Simulation summary

| compound | symmetry | system | lab value | theory | result |
|---|---|---|---|---|---|
| tantalum nickel phosphide Ta4NiP | P4/mcc | - | - | r2SCAN | a 6.134 Å; lattice parameter c 4.916 Å; mass density 14.61 g/cm³; mean distance to the closest neighbouring atom 2.550 Å; shortest interatomic distance 2.458 Å |
| Ga2PAs | P1 | Sn substituting for Ga (site 3 of 4), under +2% of biaxial strain in the (010) plane ({110} on the underlying cubic axes), 1 in 16 | - | PBEsol | a 3.927 Å; unit-cell edge length b 6.906 Å; lattice parameter c 6.930 Å; average nearest-neighbor distance at the 4-coordinate dopant site 2.600 Å; ΔV_atom/V_atom 1.139 % |
| Ga3In2As4Sb | F222 | - | - | r2SCAN | a 5.918 Å; unit-cell edge length b 5.919 Å; lattice parameter c 29.86 Å |
| scandium indium gallium nitride Sc2In3Ga3N8 | Cm | - | - | r2SCAN | a 12.32 Å; unit-cell edge length b 3.397 Å; lattice parameter c 11.83 Å |
| Y2SSeH2 | P-3m1 | - | - | r2SCAN | a 3.804 Å; lattice parameter c 7.635 Å |
| Sr2Au3Zn4Sn intermetallic | P-4m2 | - | - | r2SCAN | a 4.443 Å; lattice parameter c 10.99 Å |
| SrAu10Al2 intermetallic | P-1 | Pd dopant on an Au site (Pd_Au) (next to 2 Al, 7 Au and 1 Sr), on 1 of 20 sublattice sites | - | r2SCAN | a 5.518 Å; unit-cell edge length b 6.722 Å; lattice parameter c 7.707 Å; average nearest-neighbor distance at the 10-coordinate dopant site 2.916 Å; ΔV_atom/V_atom -0.712 % |
| Ti2Rh intermetallic | I4/mmm | Ag dopant on a Rh site (Ag_Rh), on 1 of 9 sublattice sites | - | r2SCAN | a 3.061 Å; lattice parameter c 9.859 Å; average nearest-neighbor distance at the 8-coordinate dopant site 2.723 Å; ΔV_atom/V_atom 1.247 % |
| indium sulfide In5S7 | C2/m | Se dopant on a S site (Se_S) (site 3 of 4), on 1 of 21 sublattice sites | - | r2SCAN | a 12.73 Å; unit-cell edge length b 3.801 Å; lattice parameter c 11.53 Å; average nearest-neighbor distance at the 4-coordinate dopant site 2.735 Å; ΔV_atom/V_atom 0.664 % |
| BaGdAuSe3 | Cmcm | - | a = 4.212, b = 14.036, c = 10.657 Å (diffraction, on the paper's own axes) | PBEsol | a 4.201 Å; unit-cell edge length b 13.99 Å; lattice parameter c 10.61 Å |
| ZrSn2S6 | P-31m | As substituting for S, 1 in 18 | - | r2SCAN+D3(BJ) | a 6.391 Å; lattice parameter c 5.918 Å; average nearest-neighbor distance at the 3-coordinate dopant site 2.770 Å; ΔV_atom/V_atom 0.632 % |
| YCuZn intermetallic | P31m | Al dopant on a Zn site (Al_Zn), on 1 of 9 sublattice sites | - | r2SCAN | a 7.049 Å; lattice parameter c 3.887 Å; average nearest-neighbor distance at the 12-coordinate dopant site 2.955 Å; ΔV_atom/V_atom 0.331 % |
| Y5Nb2O12 | C2/m | - | - | r2SCAN | a 12.35 Å; unit-cell edge length b 5.862 Å; lattice parameter c 7.379 Å; mass density 5.361 g/cm³; mean distance to the closest neighbouring atom 2.127 Å; β angle of the conventional unit cell 107.5 deg |
| MgNiIn5 intermetallic | P4/mmm | Ca dopant on a Mg site (Ca_Mg), on 1 of 4 sublattice sites | - | r2SCAN | a 4.530 Å; lattice parameter c 7.573 Å; average nearest-neighbor distance at the 12-coordinate dopant site 3.259 Å; ΔV_atom/V_atom 0.786 % |
| MoWSTe3 | Cm | As dopant on a Te site (As_Te) (site 1 of 3), on 1 of 12 sublattice sites | - | r2SCAN+rVV10 | a 6.882 Å; unit-cell edge length b 27.32 Å; lattice parameter c 3.440 Å; average nearest-neighbor distance at the 3-coordinate dopant site 2.551 Å; ΔV_atom/V_atom -2.222 % |
| TiRuPtAl intermetallic | P4mm | Nb dopant on a Ti site (Nb_Ti), on 1 of 8 sublattice sites | - | r2SCAN | a 3.154 Å; lattice parameter c 5.851 Å; average nearest-neighbor distance at the 14-coordinate dopant site 2.868 Å; ΔV_atom/V_atom 0.764 % |